First-principles data

C10H6Br2CuI4N2 (P-1) by rVV10 → atomic volume 17.5 Å3/atom; vs lab value: volume 18.18 Å³/atom (293 K, diffraction)
TiSi2O6 (C2) by DFT (PBEsol) → atomic volume 14.7 Å3/atom
CCl3F3Ge (C2/m) by r2SCAN+D3(BJ) → atomic volume 21.7 Å3/atom
titanium tin platinum sulfide TiSnPt2S8 (C2/m), -0.8% [001] uniaxial strain by GFN1-xTB (tight binding) → atomic volume 18.9 Å3/atom